Crystal & Symmetry & measured & Method & Remark & Result \\
\hline
gamma-CuBr & F-43m & band gap = 3.07 eV (1.6 K) & QSGW & - & computed bandgap 3.34 eV \\
NbHfSi$_2$C$_4$ & P3m1 & - & MACE-MPA-0 (machine-learned potential) & - & min. optical phonon freq. at Γ (imag. as negative) 43.65 cm^-1 \\
CuNi3Al4 & Cmmm & - & DFT-LDA & - & DOS within ~0.2 eV of E$_F$ 0.304 states/eV per atom \\
HgCs$_2$F$_5$ & P4/mmm & - & r2SCAN+SOC & - & DOS within ~0.2 eV of E$_F$ 0.767 states/eV per atom \\
Ga5As4Sb & Cm & - & r²SCAN & - & electron effective mass m* 0.04 m0 \\
SnZrTe$_4$ & I$\bar{4}$ & - & r²SCAN & without LO-TO splitting & highest phonon wavenumber at q = 0 (without LO–TO splitting) 223 cm^-1 \\
Lu$_3$LaN$_2$Se$_2$F$_2$ & Cm & - & PET-MAD-S 1.6 (machine-learned potential) & - & polycrystalline shear modulus in the Voigt-Reuss-Hill approximation 34.98 GPa; E$_{Hill}$ 90.22 GPa; ω$_{max}$(Γ) of the simulation cell 584.8 cm^-1; E$_{mix}$ (ref. La$_2$NSeF and Lu$_2$NSeF, both C2/m) 53.41 meV atom⁻¹; VRH Poisson's ratio 0.289; polycrystalline longitudinal elastic wave velocity v$_l$ 3.892 km s⁻¹ \\
ordered Hf$_2$Nb$_2$Al$_{0.5}$In$_{0.5}$ & Cmmm & - & PET-OMat-S (machine-learned potential) & without LO-TO splitting & highest phonon wavenumber at q = 0 (without LO–TO splitting) 255 cm^-1 \\